First-principles data

HSE run on URh2Si2 [Fmmm] finished: mean density of states in a window of roughly ±0.4 eV centred on E_F = 0.327 states/eV per atom, max. atomic spin moment m_s = 2.080 μB; vs experimental value: URh2Si2 (I4/mmm): ordered moment 1.96 μB (for U, at 4.2 K, by neutron diffraction, on a polycrystal)
r²SCAN run on tetragonal Zr₄AuAs [#124], Nb_{Zr}, 1 in every 16 substituted finished: mean density of states in a window of roughly ±0.4 eV centred on E_F = 0.719 states/eV per atom
HSE12s run on triclinic Co₅Ag₃ [#1] (remark: doubtful: the cells may be in different spin or electronic states, so their differences needn't come from the stated change) finished: mean density of states in a window of roughly ±0.4 eV centred on E_F = 0.214 states/eV per atom, spin polarisation of the electronic states near the Fermi level = -5.93 %, max. atomic spin moment m_s = 2.371 μB
r2SCAN+SOC run on rhombohedral Ca₂Ir₃Si [#166], Ni_{Si}, 1 in every 4 substituted finished: mean density of states in a window of roughly ±0.4 eV centred on E_F = 0.679 states/eV per atom
optB86b-vdW run on monoclinic TiV₅ [#12] finished: mean density of states in a window of roughly ±0.4 eV centred on E_F = 1.689 states/eV per atom
r²SCAN run on Sc2GeTe [P63/mmc] finished: mean density of states in a window of roughly ±0.4 eV centred on E_F = 0.189 states/eV per atom
r²SCAN run on tetragonal Cu₆NbWTe₈ [#115], neutral Teᵢ, periodic cell with 32 atoms finished: mean density of states in a window of roughly ±0.4 eV centred on E_F = 0.270 states/eV per atom
GGA-PBEsol run on ThPt4Ge12 [Im-3], Zn substituting for Pt, 1 in 8 finished: mean density of states in a window of roughly ±0.4 eV centred on E_F = 0.390 states/eV per atom
SG4 run on hexagonal Ti₅Sn₃O [#193] finished: mean density of states in a window of roughly ±0.4 eV centred on E_F = 0.718 states/eV per atom
HSE run on orthorhombic CaCr₂B₆ [#71], Mo_{Cr}, 1 in every 6 substituted finished: mean density of states in a window of roughly ±0.4 eV centred on E_F = 0.309 states/eV per atom
r²SCAN run on Ta₂GaC MAX phase, W_{Ta}, 1 in every 16 substituted finished: mean density of states in a window of roughly ±0.4 eV centred on E_F = 0.346 states/eV per atom
GGA-PBEsol run on L12 TiPt₃ [#221], Re_{Pt}, 1 in every 24 substituted finished: mean density of states in a window of roughly ±0.4 eV centred on E_F = 0.500 states/eV per atom
r²SCAN run on tetragonal YTi₃Pd₁₂ [#123], neutral Va_{Pd} (site 2 of 5), periodic cell with 32 atoms finished: mean density of states in a window of roughly ±0.4 eV centred on E_F = 0.232 states/eV per atom
r²SCAN run on orthorhombic RhIn₅ [#51], neutral Va_{In} (site 1 of 4), periodic cell with 24 atoms finished: mean density of states in a window of roughly ±0.4 eV centred on E_F = 0.417 states/eV per atom
OFR2 run on cubic HfNiCuIn [#216], Ti_{Hf}, 1 in every 8 substituted finished: mean density of states in a window of roughly ±0.4 eV centred on E_F = 0.446 states/eV per atom
N12 run on cubic TaTi₃C₄ [#221], Ge_{C} (next to 2 Ta and 4 Ti), 1 in every 16 substituted finished: mean density of states in a window of roughly ±0.4 eV centred on E_F = 0.286 states/eV per atom